InAgRbCsF6 [No. 216]
functional: PET-MAD-S 1.6 (machine-learned potential)
formation energy: -2.64 eV per atom

VFeO3 [No. 161]
functional: PBEsol
spin polarisation near the Fermi level: -99.16 %
largest spin moment on one atom: 3.343 μB

NiPdSi2 [No. 99]
functional: PET-OMat-S (machine-learned potential)
volume: 13.0 Å³ per atom

TaNiAl2 [I-4m2], +2% uniaxial strain along [110]
functional: LDA
calculated band gap: 0.00 eV

Si5GeP8 [Pm], -3% biaxial strain in the (010) plane
functional: PBE
density of states within about 0.4 eV of the Fermi level: 0.111 states/eV per atom
energy relative to the unstrained cell: 15.80 meV/atom
mean in-plane stress, positive in tension: -4.103 GPa

WGeSi [No. 8], +0.8% uniaxial strain along [001]
functional: r2SCAN
density of states within about 0.4 eV of the Fermi level: 0.155 states/eV per atom

NiAs-type manganese bismuthide
functional: PET-OMat-S (machine-learned potential)
remark: doubtful: it relaxed to a cell whose proportions differ from the given one's by over 8%
volume: 23.2 Å³ per atom
experiment: volume 24.50 Å³/atom (diffraction)

Ta3SnCGe3 [No. 8]
functional: PBE
formation energy: 0.04 eV per atom

Sn4Ni3 [No. 12], -1% uniaxial strain along [001]
functional: LDA
density of states within about 0.2 eV of the Fermi level: 0.415 states/eV per atom

tetragonal gamma-lithium metaaluminate
functional: r2SCAN
volume: 10.4 Å³ per atom
experiment: volume 10.52 Å³/atom (diffraction)

Ba2Sb [No. 139], +3.6% shear strain between [110] and [001]
functional: PBEsol
density of states within about 0.2 eV of the Fermi level: 0.607 states/eV per atom

palmierite-type Sr3P2O8, -0.8% biaxial strain in the (0001) plane
functional: PBE
volume: 12.9 Å³ per atom
experiment: unstrained Sr3P2O8 (R-3m): volume 12.76 Å³/atom (diffraction)